Calculations on NpCuSbO (space group P4/nmm, no. 129) with PBEsol yield an atomic volume of 17 Å³/atom.

With rev-vdW-DF2, we obtain for SnPt₃Se₈ (space group P-3m1, no. 164) an atomic volume of 22 Å³/atom.

With r2SCAN+rVV10, we obtain for 4H-SnS2 (space group P63mc) (at 2 GPa) a median photon energy of the optical transitions of 5.741 eV.

With r²SCAN, we obtain for Cs4HClBr2 (space group P2/m) an atomic volume of 44 Å³/atom.

With HSE06, we obtain for cubic perovskite SrSnO₃ an atomic volume of 13 Å³/atom. In the lab, SrSnO3 (Pnma) shows a volume of 13.07 Å³/atom (diffraction).

With MACE-MPA-0 (machine-learned potential), we obtain for Pd₃Cu₂ (space group R-3m, no. 166) an atomic volume of 14 Å³/atom.

With PBEsol, we obtain for BaMn2Ge2 (space group I4/mmm) (+2% biaxial strain in the (001) plane) an atomic volume of 20 Å³/atom.

With HSE06, we obtain for TaPd₆Sb (space group P4/mmm, no. 123) a lowest zone-center optical phonon frequency (negative if imaginary) of 75.78 cm⁻¹.

Calculations on TcF₆ (space group R-3, no. 148) with v2-sregTM yield a N(E) within ~0.2 eV of EF of 1.716 states/eV per atom.

Calculations on orthorhombic SrCuO₂ (uniaxial [010] strain of -2%) with HSE06 yield a net magnetization of 0.2 μ_B/atom.

With vdW-DF-cx, we obtain for Cs₂RbAgF₆ (space group Fm-3m, no. 225) (remark: doubtful: a missing or small moment may come from starting with too little spin, or none) a N(E) within ~0.2 eV of EF of 0.983 states/eV per atom.

With LDA+SOC, we obtain for BaCu₂P₂ (space group P4/nmm, no. 129) a N(E) within ~0.2 eV of EF of 0.385 states/eV per atom.